Simulation summary

Crystal	Symmetry	Method	Result	experiment
AgPSe	Cmc2₁, #36	DFT-r2SCAN	computed minimum direct band gap 0.97 eV	-
GeSi₂N₄	Cc, #9	DFT-HSE06	computed minimum direct band gap 5.45 eV; computed E_g (with SOC) 5.38 eV	-
SnGe₄S₆	F4̄3m, #216	DFT-r2SCAN	computed minimum direct band gap 1.88 eV	-
pyrochlore Bi2Sn2O7	Fd-3m	DFT-HSE06	computed minimum direct band gap 4.22 eV; computed E_g (with SOC) 3.37 eV; density ρ 8.56 g/cm3; signed distance to the hull of all other phases (positive above) 30 meV per atom	Bi2Sn2O7 (phase not stated): optical gap 2.79 eV (powder, direct-transition Tauc plot, UV-vis diffuse reflectance)
Zn₂BaTlKSi₂Te₈	P222, #16	DFT-HSE06	computed minimum direct band gap 1.85 eV; computed E_g (with SOC) 1.62 eV; density ρ 5.26 g/cm3; signed distance to the hull of all other phases (positive above) 9 meV per atom	-
RbNa2Bi	Fm-3m	r²SCAN+rVV10	computed minimum direct band gap 0.59 eV	-
Sn₂ZnSrO₆	R3, #146	DFT-HSE06	computed minimum direct band gap 3.61 eV; computed E_g (with SOC) 3.48 eV; density ρ 6.27 g/cm3; signed distance to the hull of all other phases (positive above) 78 meV per atom	-
chromium(II) chloride	Pnnm, #58	DFT-HSE06	computed minimum direct band gap 3.67 eV	-
CsCdAuTe2	Cccm	r²SCANh	computed minimum direct band gap 3.03 eV; computed E_g (with SOC) 2.48 eV; density ρ 6.19 g/cm3; signed distance to the hull of all other phases (positive above) 5 meV per atom	-
SnO	P212121	DFT-HSE06	computed minimum direct band gap 1.25 eV	SnO (P4/nmm): smallest direct gap 2.27 eV
RuTiYO₆	C2/m, #12	DFT-HSE06	computed minimum direct band gap 2.73 eV; computed E_g (with SOC) 2.68 eV	-
Ag₄Li₂As₂TeS₇	Pm, #6	DFT-r2SCAN	computed minimum direct band gap 0.47 eV	-
SnAl₂Te	I4̄2d, #122	DFT-HSE06	computed minimum direct band gap 1.72 eV	-
GaAg₂Rb₃SeS₃	P2₁/c, #14	DFT-HSE06	computed minimum direct band gap 2.90 eV	-
wurtzite indium antimonide	-	DFT-HSE06	computed minimum direct band gap 0.30 eV; density ρ 5.60 g/cm3; signed distance to the hull of all other phases (positive above) 9 meV per atom	InSb (cubic, F-43m): band gap 0.18 eV (300 K); InSb (zinc blende, F-43m): density 5.789 g/cm³
BaLiSb	P6₃/mmc, #194	DFT-HSE06	computed minimum direct band gap 1.45 eV; computed E_g (with SOC) 1.05 eV	-
Al₂MgSe₄	I4̄2m, #121	DFT-HSE06	computed minimum direct band gap 3.19 eV	-
barium stannate	P6₃/mmc, #194	DFT-HSE06	computed minimum direct band gap 3.66 eV; density ρ 6.71 g/cm3; signed distance to the hull of all other phases (positive above) 71 meV per atom	BaSnO3 (cubic perovskite, Pm-3m): smallest direct gap 3.1 eV (single crystal, optical transmission); BaSnO3 (perovskite type, Pm-3m): density 7.232 g/cm³ (X-ray cell volume)
CsHTe	P4/nmm, #129	DFT-HSE06	computed minimum direct band gap 2.79 eV; computed E_g (with SOC) 2.47 eV; density ρ 4.00 g/cm3; signed distance to the hull of all other phases (positive above) 61 meV per atom	-
Cu4TiSe4	R3m	DFT-HSE06	computed minimum direct band gap 1.16 eV; density ρ 5.50 g/cm3; signed distance to the hull of all other phases (positive above) -57 meV per atom	Cu4TiSe4 (cubic, sulvanite-related 2x2x2 superstructure, F-43c): smallest direct gap 1.31 eV (powder, diffuse reflectance)
AgSi₂P₃	Cmc2₁, #36	HSE06+D3	computed minimum direct band gap 1.83 eV; density ρ 3.80 g/cm3; signed distance to the hull of all other phases (positive above) 50 meV per atom	-
Cs2AgIn3Te6	C2/c	DFT-HSE06	computed minimum direct band gap 1.93 eV; computed E_g (with SOC) 1.67 eV	-
ZnAl3As3Se	Pmn21	HSEsol	computed minimum direct band gap 2.35 eV; computed E_g (with SOC) 2.24 eV; density ρ 4.15 g/cm3; signed distance to the hull of all other phases (positive above) 36 meV per atom	-
Ge4Se3S	R3m	DFT-HSE06	computed minimum direct band gap 0.72 eV	-